* 6H-SiC, +1.5% shear, axes [1-100] and [11-20]: optB88-vdW theoretical smallest direct gap 3.231 eV; vs experiment: unstrained SiC (3C, F-43m): smallest direct gap = 6.0 eV (298 K)
* 3R-WS<sub>2</sub>, +1.5% shear, axes [1-100] and [11-20]: MN15 theoretical smallest direct gap 3.886 eV; vs experiment: unstrained WS2 (3R, R3m): smallest direct gap = 2.06 eV (77 K, A exciton transition energy, exciton binding not added)
* Al<sub>2</sub>Ti<sub>2</sub>O<sub>7</sub> (space group Fd-3m): r2SCAN theoretical smallest direct gap 1.019 eV
* CsCuF<sub>6</sub> (space group R-3), (10-10) biaxial strain, ε = +1%: HSE06 theoretical smallest direct gap 2.952 eV, energy relative to the unstrained cell 0.243 meV/atom, mean in-plane stress, positive in tension 0.237 GPa
* In<sub>2</sub>Se<sub>3</sub>S<sub>2</sub> (space group Cm): RS-DDH theoretical smallest direct gap 2.435 eV
* inverse perovskite Sr<sub>3</sub>GeO (space group Pnma): sX-LDA theoretical smallest direct gap 0.436 eV
* rutile-type PdF<sub>2</sub> (space group P4<sub>2</sub>/mnm), relaxed from the rutile structure: HSE12s (remark: doubtful) theoretical smallest direct gap 0.788 eV
* Lu<sub>2</sub>Si<sub>2</sub>O<sub>7</sub> (space group C2/m), external pressure of 4.5 GPa: HSE06 theoretical smallest direct gap 6.610 eV, hole mass (harmonic mean over directions) 2.392 m_e; vs experiment: Lu2Si2O7 (C2/m) at ambient pressure: optical gap = 7.15 eV (10 K, exciton peak in synchrotron VUV luminescence excitation)
* Ag<sub>4</sub>In<sub>4</sub>Se<sub>5</sub>S<sub>3</sub> (space group P1), (001) biaxial strain, ε = -1%: evGW0@PBEsol theoretical smallest direct gap 0.877 eV
* Ga<sub>4</sub>S<sub>3</sub>Se<sub>2</sub>Te (space group Cm), cell parameters taken from In<sub>4</sub>S<sub>3</sub>Se<sub>2</sub>Te: HSE06+D3(BJ) theoretical smallest direct gap 0.891 eV
* BeCu<sub>2</sub>GeSe<sub>4</sub> (space group I-42m): r2SCAN (remark: doubtful: the gap is so narrow that the bands may be crossed or inverted) theoretical smallest direct gap 0.079 eV
* rhombohedral BiAlO<sub>3</sub> (space group R3c), (10-10)-plane biaxial strain: +2%, cell clamped out of plane: vdW-DF2 theoretical smallest direct gap 3.213 eV
* RbTaBr6 (space group R-3m), on the lattice of RbTaCl6: LDA theoretical smallest direct gap 1.746 eV
* Ruddlesden-Popper Ba<sub>2</sub>ZrO<sub>4</sub>, ε_[001] = +2%, uniaxial: HSE06 theoretical smallest direct gap 4.907 eV, median energy of the optical transitions 10.28 eV, energy relative to the unstrained cell 2.954 meV/atom, uniaxial stress, positive in tension 2.956 GPa
* CsRb<sub>3</sub>P<sub>2</sub>F<sub>10</sub> (space group Pmm2): DD-PBE0 theoretical smallest direct gap 8.570 eV
* Mg<sub>5</sub>ZnSe<sub>3</sub>Te<sub>3</sub> (space group P3m1): HSE06 theoretical smallest direct gap 2.542 eV